DFT results

We ran WC on cubic HfSrO3 (at 4 GPa) and found that its calculated minimum vertical band gap is 3.904 eV. In the lab, HfSrO3 (Pnma) shows a band gap of 6.1 eV (film, spectroscopic ellipsometry).